When a two-dimensional crystal of ordered Hf0.5Zr0.5Se2 (in-plane εxx = εyy = +1%) is calculated with PBE (remark: without LO-TO splitting), the top optical phonon is 233 cm⁻¹.
In the lab, HgS (phase not stated) shows a density of 7.73 g/cm³. When rock salt mercury sulfide (relaxed from the rocksalt structure) is calculated with rev-vdW-DF2, the density is 9.122 g/cm³, the mean distance to the nearest neighbour is 2.767 Å, the lattice constant a is 5.533 Å and the shortest distance from Hg to another atom is 2.767 Å.
Experiment gives ZnS (F-43m) a band gap of 3.54 eV (sphalerite, 298 K). When zinc blende ZnS [F-43m, cubic] is calculated with PBE0@PBE, the computed band gap is 4.21 eV.
We ran PBE+D3(BJ) on BAl2PAs2 [Imm2] (remark: doubtful) and found that its hole mass (harmonic mean over directions) is 0.265 m_e.
As measured, PbI2 (P-3m1) has a highest zone-centre phonon of 93.97 cm⁻¹ (film, Raman spectroscopy). When 2H-lead iodide (-3.6% (0001) biaxial strain, out-of-plane dimension fixed) is calculated with PBE+D3(BJ) (remark: without LO-TO splitting), the top optical phonon is 121 cm⁻¹.
We ran r2SCAN on Ti2VSnSe8 [P-3m1, trigonal] and found that its density of states within about 0.4 eV of the Fermi level is 0.341 states/eV per atom, its spin polarisation near the Fermi level is 41.12 % and its largest spin moment on one atom is 1.408 μB.
When ordered In0.5Ga0.5P0.5Sb0.5 [Pmm2, orthorhombic] is calculated with PBE+D3(BJ), the energy of formation is -0.12 eV per atom.
In experiments on AuAgTe4 (P2/c), b = 4.478 Å (X-ray structure refinement, on the paper's own axes). In experiments on unstrained AuAgTe4 (sylvanite, P2/c), the density is 8.16 g/cm³ (from specific gravity). When AuAgTe4 [P2/c] (-0.75% uniaxial strain along [010]) is calculated with r2SCAN, the lattice constant a is 9.031 Å, the lattice constant b is 4.583 Å, the lattice constant c is 10.27 Å, the density is 7.692 g/cm³, the mean distance to the nearest neighbour is 2.711 Å and the shortest distance from Te to its first shell of neighbours is 2.685 Å.
When a two-dimensional crystal of ordered Al0.625Ga0.375Te0.5Se0.5 (in-plane εxx = εyy = -1.6%) is calculated with PBEsol (remark: doubtful), the electron affinity is 3.85 eV.
Experiment gives WSSe (alloy, P63/mmc) an optical gap of 1.77 eV (1 layer, micro-photoluminescence peak). We ran GLLB-SC on WSSe [P-3m1, trigonal] (under +1.5% shear between [1-100] and [11-20]) and found that its computed smallest direct gap is 1.998 eV.
As measured, RuSi (FeSi type, P213) has a density of 8.25 g/cm³. We ran PBEsol on ruthenium monosilicide [P6_3/mmc, hexagonal] (initial structure: wurtzite) and found that its density is 6.433 g/cm³, its mean distance to the nearest neighbour is 2.328 Å, its lattice constant a is 4.032 Å, its lattice constant c is 4.737 Å and its shortest distance from Ru to another atom is 2.328 Å.
When silicon carbide [Cm, monoclinic] is calculated with r2SCAN, the mean distance from the C site to its 4 nearest neighbours is 1.771 Å.
We ran PBE on ordered SrHf0.5Zr0.5O3 [Fm-3m, cubic] and found that its computed smallest direct gap is 3.516 eV.
When TiSi2O6 [C2, monoclinic] is calculated with rigid-ion Morse (force field), the volume is 14.4 Å³ per atom.
When MgTiO3 (R-3) at ambient pressure is measured, the volume is 10.25 Å³/atom (diffraction). When ilmenite-type magnesium titanate (under 6 GPa) is calculated with rigid-ion Morse (force field), the volume is 10.2 Å³ per atom.
We ran PBE on TiAg3 [Pm-3m, cubic] and found that its density of states within about 0.2 eV of the Fermi level is 1.367 states/eV per atom, its spin polarisation near the Fermi level is 58.26 %, its largest spin moment on one atom is 1.454 μB, its shear modulus (Hill average) is 19.94 GPa, its Young's modulus (Hill average) is 55.84 GPa and its elastic constant C11 is 102.2 GPa.
In experiments on Mg0.5Zn0.5O (alloy, P63mc), the band gap is 4.5 eV (film). We ran GW (G0W0 from PBE) on ordered Mg0.5Zn0.5O [P-4m2, tetragonal] (+1.5% (001) biaxial strain, out-of-plane dimension fixed) and found that its computed smallest direct gap is 3.444 eV.
When Li4Sr [P63/mmc] (+2.4% uniaxial strain along [0001]) is calculated with PET-OMat-S (machine-learned potential), the energy relative to the unstrained cell is 0.825 meV/atom and the uniaxial stress, positive in tension is 0.409 GPa.
When PbTaSbO6 [F-43m, cubic] is calculated with PBEsol, the computed smallest direct gap is 2.787 eV.
We ran r2SCAN on TiPdTe2S2 [P2/m] and found that its volume is 23.0 Å³ per atom.
When BaPbO2 [R-3m] is calculated with MACE-MPA-0 (machine-learned potential), the bulk modulus is 39 GPa.
We ran PET-OMat-S (machine-learned potential) on PdRuGeSi [Pmn2_1, orthorhombic] (remark: without LO-TO splitting) and found that its top optical phonon is 378 cm⁻¹.
We ran PBEsol on ordered Sc0.25Ga0.25Al0.5N [Pm, monoclinic] (uniaxially strained by +2.25% along [010], zero transverse strain) and found that its static permittivity is 11.1.
When AgCoSn [I4/mmm, tetragonal] is calculated with PBE, the density of states within about 0.2 eV of the Fermi level is 0.988 states/eV per atom, the spin polarisation near the Fermi level is -45.19 % and the largest spin moment on one atom is 0.517 μB.
When ordered Cs0.5Rb0.5Cl0.5I0.5 [P4mm, tetragonal] is calculated with MACE-MPA-0 (machine-learned potential) (remark: without LO-TO splitting), the top optical phonon is 94 cm⁻¹.
We ran MACE-MPA-0 (machine-learned potential) on Sr3Zr2HfO9 [P-3m1, trigonal] and found that its volume is 14.6 Å³ per atom.
We ran rigid-ion Morse (force field) on ordered Sn0.25Si0.75O2 [P2/m, monoclinic] (biaxially strained by -0.8% in the (001) plane) and found that its energy relative to the unstrained cell is 1.711 meV/atom and its mean in-plane stress, positive in tension is -3.766 GPa.
We ran optB88-vdW on KSrZrNbO6 [F-43m, cubic] (remark: doubtful) and found that its hole mass (harmonic mean over directions) is 1.396 m_e.
Experimentally, AgGaS2 (I-42d) has a volume of 21.15 Å³/atom (diffraction). We ran LDA on tetragonal silver gallium sulfide and found that its volume is 20.6 Å³ per atom.
When ordered Sn0.875Ge0.125 [P-43m, cubic] (biaxially strained by -0.75% in the (110) plane) is calculated with PBE, the volume is 34.8 Å³ per atom.
When CSi5N8 [I-4, tetragonal] (-1.5% axial strain in the [001] direction) is calculated with LDA (remark: doubtful), the hole mass (harmonic mean over directions) is 1.496 m_e.
When RbNaF2 [R-3m] is calculated with PBEsol, the density is 3.603 g/cm³, the mean distance to the nearest neighbour is 2.498 Å, the lattice constant a is 3.593 Å, the lattice constant c is 18.11 Å and the mean distance from the Rb site to its 6 nearest neighbours is 2.726 Å.